First-principles data

AlB2-type HfB2 [P6/mmm] by GGA-PBEsol => phonon contribution to the basal-plane electrical resistivity at room temperature 4.430 μΩ·cm, ρc (phonon-limited, 300 K) 5.500 μΩ·cm, electron-phonon coupling parameter 0.122, electronic mean free path at room temperature 48.56 nm; vs experiment: resistivity 10 μΩ cm, resistivity 9 μΩ cm (hexagonal)
LaRh2PtB [P4/mmm] by r²SCAN => phonon contribution to the basal-plane electrical resistivity at room temperature 16.93 μΩ·cm, ρc (phonon-limited, 300 K) 28.50 μΩ·cm, electron-phonon coupling parameter 0.154, electronic mean free path at room temperature 42.38 nm
MoRu3 [I4/mmm] by r²SCAN => phonon contribution to the basal-plane electrical resistivity at room temperature 15.32 μΩ·cm, ρc (phonon-limited, 300 K) 12.85 μΩ·cm, electron-phonon coupling parameter 0.707, electronic mean free path at room temperature 5.195 nm
IrAl3 [P-3m1] by GGA-PBEsol => phonon contribution to the basal-plane electrical resistivity at room temperature 11.13 μΩ·cm, ρc (phonon-limited, 300 K) 11.60 μΩ·cm, electron-phonon coupling parameter 0.446, electronic mean free path at room temperature 10.07 nm
GaAg3 [P-6m2], lattice fixed to that of AuAg3 by GGA-PBEsol => phonon contribution to the basal-plane electrical resistivity at room temperature 6.091 μΩ·cm, ρc (phonon-limited, 300 K) 5.178 μΩ·cm, electron-phonon coupling parameter 0.322, electronic mean free path at room temperature 20.84 nm
hafnium indium carbide MAX phase by GGA-PBEsol => phonon contribution to the basal-plane electrical resistivity at room temperature 8.805 μΩ·cm, ρc (phonon-limited, 300 K) 41.94 μΩ·cm, electron-phonon coupling parameter 0.157, electronic mean free path at room temperature 16.97 nm; vs experiment: resistivity 19 μΩ cm (300 K), resistivity 20 μΩ cm (polycrystal, 295 K)
LaNiZnGa [R3m] by r²SCAN => phonon contribution to the basal-plane electrical resistivity at room temperature 68.19 μΩ·cm, ρc (phonon-limited, 300 K) 203.2 μΩ·cm, electron-phonon coupling parameter 1.578, electronic mean free path at room temperature 2.179 nm
BaSrPdGa [R3m] by r²SCAN => phonon contribution to the basal-plane electrical resistivity at room temperature 71.94 μΩ·cm, ρc (phonon-limited, 300 K) 126.7 μΩ·cm, electron-phonon coupling parameter 0.729, electronic mean free path at room temperature 2.584 nm
Mg3Zr [P4/mmm] by GGA-PBEsol => phonon contribution to the basal-plane electrical resistivity at room temperature 12.40 μΩ·cm, ρc (phonon-limited, 300 K) 41.62 μΩ·cm, electron-phonon coupling parameter 0.305, electronic mean free path at room temperature 11.01 nm
Zr2W3N5 [P-6m2], on the lattice of Ti2W3N5 by GGA-PBEsol => phonon contribution to the basal-plane electrical resistivity at room temperature 23.58 μΩ·cm, ρc (phonon-limited, 300 K) 67.54 μΩ·cm, electron-phonon coupling parameter 0.348, electronic mean free path at room temperature 7.313 nm
Hf2Al [P63/mmc], on the lattice of Nb2Al by r²SCAN => phonon contribution to the basal-plane electrical resistivity at room temperature 48.80 μΩ·cm, ρc (phonon-limited, 300 K) 26.61 μΩ·cm, electron-phonon coupling parameter 0.683, electronic mean free path at room temperature 3.154 nm
HfZrCS [P6_3mc] by r²SCAN => phonon contribution to the basal-plane electrical resistivity at room temperature 12.51 μΩ·cm, ρc (phonon-limited, 300 K) 25.70 μΩ·cm, electron-phonon coupling parameter 0.157, electronic mean free path at room temperature 20.69 nm